First-principles data

Q: What does PBE give for the (112̄0) surface plane of trigonal ordered Cd₀.₂₅Zn₀.₇₅O in P3m1, No. 156 (5.0 Å thick)?
A: The ionization potential (IP) is 5.9 eV.

Task: estimate the LDA result for the (112̄0) surface plane of wurtzite gallium arsenide in P6₃mc, No. 186 (12.2 Å thick).
Answer: ionization potential (IP) 5.2 eV
As measured, GaAs (F-43m) has an ionisation energy of 5.47 eV (vacuum-cleaved surface).

Q: What does PBE give for the (11-20) surface of CaAl2Ge2 in P-3m1 (8.4 Å film)?
A: The ionization potential (IP) is 3.9 eV.

Q: What does r2SCAN give for the (010) surface plane of orthorhombic Al₂GaP₂As in Imm2, No. 44 (9.8 Å thick)?
A: The ionization potential (IP) is 5.7 eV.

Q: What does HSE06 give for a 2D sheet of orthorhombic germanium telluride in Ibam, No. 72 (1-layer)?
A: The ionization potential (IP) is 5.0 eV.

Task: estimate the r²SCAN+D3(BJ) result for a 2D sheet of gamma-gallium selenide (3 layers thick).
Answer: ionization potential (IP) 5.6 eV
In the lab, GaSe (P-6m2) shows an ionisation energy of 5.4 eV (ultraviolet photoemission in ultrahigh vacuum).

Q: What does HSE06 give for the (001) surface plane of orthorhombic cadmium chloride in Pnnm, No. 58 (5.8 Å thick)?
A: The ionization potential (IP) is 8.2 eV.

Task: estimate the PBE+D3(BJ) result for a 2D sheet of monoclinic Bi₃SbTe₆ in Cm, No. 8 (1-layer).
Answer: ionization potential (IP) 5.2 eV

Task: estimate the LDA result for a 2D sheet of BiSbTe₃.
Answer: ionization potential (IP) 5.3 eV

Q: What does optB88-vdW give for the (001) surface plane of monoclinic TiGeO₄ in P2₁/c, No. 14 (7.4 Å thick)?
A: The ionization potential (IP) is 6.8 eV.

Q: What does r²SCAN+D3(BJ) give for a 2D sheet of rhombohedral ordered InTe₀.₅Se₀.₅ in R3m, No. 160 (2 layers thick) (remark: doubtful)?
A: The ionization potential (IP) is 5.3 eV.

Q: What does rev-vdW-DF2 give for a 2D sheet of hexagonal boron nitride in P6̄m2, No. 187 (1-layer)?
A: The ionization potential (IP) is 6.0 eV.

Task: estimate the PBE result for a 2D sheet of PtSSe (remark: doubtful).
Answer: ionization potential (IP) 6.1 eV

Task: estimate the PBEsol result for the (110) surface plane of cubic beryllium telluride in F4̄3m, No. 216 (9.9 Å thick).
Answer: ionization potential (IP) 5.3 eV

Task: estimate the PBEsol result for the (112̄0) surface plane of rhombohedral Cd₅S₃SeTe in R3m, No. 160 (6.4 Å thick).
Answer: ionization potential (IP) 5.6 eV

Task: estimate the PBE0@PBE result for a 2D sheet of orthorhombic SnGeSeTe in Pmc2₁, No. 26 (3 layers thick) (remark: doubtful).
Answer: ionization potential (IP) 4.9 eV